First-principles data

formula	symmetry	system	functional	remark	result	expt.
nickel platinum fluoride NiPtF6	R-3, No. 148	+1.5% biaxial strain in the (0001) plane, other dimensions held	LDA	-	magnetization M 0.2 μB per atom	unstrained NiPtF6 (LiSbF6 type, R-3): saturation moment per atom = 0.136 μB (4.2 K, magnetization vs 1/H)
Al2SeS	P-6m2, No. 187	+1.6% biaxial strain in the (0001) plane	HSE06@PBE	-	calculated band gap E_g 1.8 eV	-
NaSH	P4/nmm, No. 129	-	TPSS	doubtful: it includes the strain energy of another functional's geometry	ΔE (vs. Pbcm phase) 8.26 meV/atom	-
calcium cobalt germanide Ca2CoGe3	P6/mmm, No. 191	-	PBE	-	ΔH_f 0.3 eV/atom	-
intermetallic CuAl3	P4/mmm, No. 123	-	EAM (force field)	-	V/N 14 A^3/atom	-
titanium sulfide TiS2	I-42d, No. 122	at 1 GPa	PBEsol	-	a-axis length 5.251 Å; c 9.948 Å; theoretical density 2.712 g/cm3; mean nearest-neighbour distance 2.255 Å; shortest bond length from Ti to its first coordination sphere 2.255 Å; maximum first-shell bond length around titanium 2.255 Å	TiS2 (P-3m1) at ambient pressure: density = 3.21 g/cm³ (polycrystal)
Ga3PSb2	C222, No. 21	-	MACE-MPA-0 (machine-learned potential)	-	V/N 26 A^3/atom	-
intermetallic Au9HgSn2	C2, No. 5	+3% biaxial strain in the (001) plane, other dimensions held	r2SCAN	doubtful	strain energy E_s 19.07 meV/atom	-
TiSi2O6	C2, No. 5	+1% biaxial strain in the (100) plane	MACE-MPA-0 (machine-learned potential)	-	V/N 15 A^3/atom	-
lanthanum lutetium oxide LaLuO3	C2/m, No. 12	-	PBE	-	V/N 15 A^3/atom	-
LiCaBi	F-43m	-	MACE-MPA-0 (machine-learned potential)	-	lowest zone-centre optic mode frequency (negative when imaginary) 156.8 1/cm	-
Mg6SSe5	R3	-	PBE0	-	calculated band gap E_g 4.4 eV	-
tantalum niobium selenide TaNbSe5	I4mm, No. 107	-	revPBE	-	DOS near E_F (about ±0.2 eV) 0.537 states/eV per atom	-
tetragonal CsO2	I4/mmm	-1.2% biaxial strain in the (001) plane	PET-OMAD-S (machine-learned potential)	-	lowest zone-centre optic mode frequency (negative when imaginary) 139.7 1/cm	-
B2NSb	P-6m2, No. 187	-	LDA	-	V/N 15 A^3/atom	-
gold germanide Au2Ge	Fd-3m, No. 227	-	r2SCAN	doubtful: it includes the strain energy of another functional's geometry	ΔH_f 0.3 eV/atom	-
tin hafnium oxide SnHfO4	F-43m, No. 216	-	PBEsol	without LO-TO splitting	highest phonon wavenumber at q = 0 (without LO–TO splitting) 962 1/cm	-
barium calcium titanium oxide BaCaTi2O6	Amm2, No. 38	on the lattice of BaSrTi2O6	B3LYP	-	calculated band gap E_g 3.8 eV	-
Cs3Rb3O2Br2	Fmmm	+3% biaxial strain in the (001) plane	SevenNet-l3i5 (machine-learned potential)	-	V/N 40 A^3/atom	-
indium gallium nitride InGaN2	P3m1, No. 156	+1.5% uniaxial strain along [1-100]	GFN1-xTB (tight binding)	-	lowest zone-centre optic mode frequency (negative when imaginary) 78.59 1/cm	-
barium zirconium titanium oxide Ba3ZrTi2O9	Pmm2, No. 25	at 2.5 GPa	PBEsol	-	average electron effective mass 0.71 m_0	-
magnesium beryllium arsenide MgBe2As2	P-3m1, No. 164	-	PBEsol+D3	-	V/N 15 A^3/atom	-
Nb2MnCo3	P63/mmc	-	PBEsol	-	DOS near E_F (about ±0.4 eV) 1.300 states/eV per atom; spin polarization P close to the Fermi level 4.27 %; maximum site-projected spin moment 1.003 μ_B	-
CdZn3Ni8O16	P-4m2	-	PBE+U	-	calculated E_CBM − E_VBM over the mesh k-points only (may exceed the true E_g, taken as 0 if below 0.1 eV) 0.00 eV	-
WC-type NbN	-	-	PBE	-	bulk modulus 314 GPa	NbN (hexagonal epsilon-NbN, P63/mmc): bulk modulus = 373.3 GPa (ceramic, 300 K, ultrasonic interferometry)
intermetallic AuIn2Sn2	C2/c, No. 15	-	PET-OMat-S (machine-learned potential)	-	V/N 26 A^3/atom	-
ZrSi3O8	P3m1, No. 156	-	PBEsol	-	ΔH_f -2.9 eV/atom	-
hcp Cs	-	-	PBE	without LO-TO splitting	highest phonon wavenumber at q = 0 (without LO–TO splitting) 36 1/cm	-
GeSnSSe	R3m, No. 160	-	PBEsol	without LO-TO splitting	highest phonon wavenumber at q = 0 (without LO–TO splitting) 205 1/cm	-
cobalt aluminum silicide Co4Al3Si	R3, No. 146	+1.6% biaxial strain in the (0001) plane	PBEsol	-	DOS near E_F (about ±0.2 eV) 0.852 states/eV per atom; spin polarization P close to the Fermi level 0.44 %; maximum site-projected spin moment 0.040 μ_B	-
Cd4HgTe5	Imm2	+1.5% uniaxial strain along [100]	r2SCAN	-	a-axis length 4.714 Å; lattice parameter b 23.21 Å; c 6.488 Å; theoretical density 6.029 g/cm3; mean nearest-neighbour distance 2.842 Å; shortest bond length from Cd to its first coordination sphere 2.840 Å	-
ZrTiWSi6	P2	-0.75% biaxial strain in the (001) plane	PBEsol	-	DOS near E_F (about ±0.2 eV) 0.249 states/eV per atom; strain energy E_s 2.259 meV/atom; average in-plane stress (tensile positive) -3.339 GPa	-